Calculated properties

| Formula | Symmetry | Case | Method | Remark | Result | experiment |
|---|---|---|---|---|---|---|
| BiNaTe₂ | R3̄m, No. 166 | - | HSE06@PBE | - | computed smallest direct gap 1.805 eV | - |
| Br₃Sb | C2/m, No. 12 | two-dimensional crystal, 4 layers | LDA (VWN) | - | computed E_gap 2.1 eV | - |
| PbS₂Zn | Cm, No. 8 | (010) surface plane, 3.8 Å film | RPBE | doubtful: it includes the strain energy of another functional's geometry | surface energy γ -0.1 J m⁻² | - |
| N₂TaV | P6̄, No. 174 | Ta-site Nb (site 1 of 3), 16.7% Nb | r2SCAN meta-GGA | - | density of states N(E) averaged over approximately E_F ± 0.4 eV 0.215 states/eV per atom | - |
| CW₂ | Pbcn, No. 60 | - | PET-OMat-S (machine-learned potential) | - | formation energy per atom 0.0 eV/atom | CW2 (hexagonal): formation enthalpy -0.0912 eV/atom (298 K) |
| AsCd | Pbca, No. 61 | (001) surface plane, 4.1 Å film | HSE06@PBE | - | computed smallest direct gap 1.817 eV | - |
| SeTe | P3₂21, No. 154 | Se-site Sb, under +1.6% of biaxial strain in the (0001) plane, 1 in 12 | DFT-LDA | - | substitution energy 0.1 eV | - |
| α-Ge | - | - | DFT (PBE) | - | average volume per atom 24 Å^3/atom | volume 22.64 Å³/atom (298 K, diffraction) |
| CsHgSb | P6₃/mmc, No. 194 | Sb-site Sn, 12.5% Sn | revPBE | - | net μ_spin per cell 0.971 Bohr magnetons; maximum local spin moment 0.757 Bohr magnetons | - |
| AlBN₂ | Pmc2₁, No. 26 | - | DFT (PBEsol) | - | a-axis lattice constant 2.818 Å; cell length b 5.023 Å; c 4.559 Å; crystallographic density D_x 3.386 g/cc; mean nearest-neighbour distance 1.657 Å; mean nearest-neighbour (NN) distance of nitrogen for a coordination number of 2 1.619 Å | - |
| Ge₄Si | C2/m, No. 12 | (100) surface plane, 11.5 Å film, hydrogen-capped | HSE06@PBE | - | computed smallest direct gap 1.748 eV | Si0.2Ge0.8 (hexagonal (lonsdaleite, 2H) random alloy, P63/mmc): band gap 0.57 eV (nanostructure, 4 K, photoluminescence) |
| Ta6CN2 | P-31m | neutral C-on-N antisite, 27-atom cell, from the pure elements | DFT (PBE) | - | energy of formation 0.9 eV | - |
| Pr | P63/mmc | - | PBEsol+U | - | density of states N(E) averaged over approximately E_F ± 0.2 eV 1.504 states/eV per atom; mean Fermi velocity ⟨v_F⟩ 3.566 10⁵ m/s; DOS spin polarization near E_F 0.67 %; maximum local spin moment 2.146 Bohr magnetons | Pr (α-dcph, P63/mmc): ordered moment 0.36 μB (for Pr) |
| Ge₄SSeTe₂ | Pm, No. 6 | - | rev-vdW-DF2 | - | formation energy per atom -0.2 eV/atom | - |
| COSSi₂ | Cc, No. 9 | - | DFT-LDA | doubtful | hole effective mass (harmonic mean over directions) 2.049 m₀ | - |
| Hf₂N₃Ti | I4/mmm, No. 139 | - | PET-MAD-S 1.6 (machine-learned potential) | - | average volume per atom 11 Å^3/atom | - |
| Cd₅S₆Zn | P3m1, No. 156 | - | HSEsol | - | computed largest gap near E_F 2.135 eV; computed energy gap between occupied and unoccupied states 2.135 eV | - |
| Cs2Se | Pnma | (001) surface, 16.0 Å film | CHGNet 0.3.0 (machine-learned potential) | - | surface energy γ 0.1 J m⁻² | - |
| Bi₂S₃Sb₂Te₃ | Cm, No. 8 | - | GLLB-SC | - | computed E_gap 0.9 eV | - |
| Fe | Cmcm | under +1.5% of biaxial strain in the (10-10) plane | LDA (VWN) | doubtful | density of states N(E) averaged over approximately E_F ± 0.4 eV 1.394 states/eV per atom | - |
| CuPt-ordered AlInP₂ | R3m, No. 160 | (112̄0) surface plane, 4.0 Å film | HSE06@PBE | - | electron affinity χ 3.4 eV | - |
| Sb4As3Br3 | C2/m | sheet, 2 layers | DFT-LDA | - | work function φ 4.9 eV | - |
| In3GaSe4 | Cm | sheet, 2 layers | PBE+D3(BJ) | - | mean nearest-neighbour distance 2.587 Å; vertical distance between the top and bottom atoms 13.61 Å; average layer-to-layer distance 8.249 Å | - |
| AlAsBSb | R3m, No. 160 | neutral As monovacancy, 28-atom cell, from the pure elements | DFT (PBE) | - | energy of formation -0.7 eV | - |